DFT results

DFT (r2SCAN) gives In<sub>9</sub>Cu<sub>4</sub>Sc<sub>11</sub> (Cmmm) a mean atomic volume of 20 Å³/atom.
DFT (r2SCAN) predicts that Ca3RhGa3 (Cmcm) has a mean atomic volume of 23 Å³/atom.
DFT (r2SCAN) gives GaAuZr (P-6m2) a mean atomic volume of 19 Å³/atom.
r2SCAN+rVV10 gives Cu2PdTe6 (P21/c) a mean atomic volume of 24 Å³/atom.
DFT (r2SCAN) gives thallium(III) fluoride (Immm) a mean atomic volume of 15 Å³/atom. Experiment gives TlF3 (Pnma) a volume of 12.25 Å³/atom (diffraction).
DFT (r2SCAN) gives Cd<sub>6</sub>Sr<sub>11</sub>Sb<sub>12</sub> (C2/m) a mean atomic volume of 33 Å³/atom. Experiment gives it a volume of 32.08 Å³/atom (diffraction).
r2SCAN+rVV10 predicts that GaY<sub>3</sub>N<sub>2</sub> (P6<sub>3</sub>/mmc) has a mean atomic volume of 18 Å³/atom.
r2SCAN+rVV10 predicts that HgAg<sub>2</sub>GeTeS<sub>3</sub> (Cm) has a mean atomic volume of 24 Å³/atom.